Computed values

Br3ClH2Sc2 in P3m1 by HSE06+D3 -> calculated energy gap 3.8 eV
GeF4 in I-43m by rev-vdW-DF2 (remark: doubtful: two programs disagree under rev-vdW-DF2) -> volume per atom 16 Å³/atom [measured: volume 16.50 Å³/atom (diffraction)]
CaN2Sn in P4/nmm by DFT (PBEsol) -> optical constant k at λ = 193 nm 1.467
OsPt4Ni3 in I4/mmm by BEEF-vdW -> net magnetic moment μ 0.3 Bohr magnetons per atom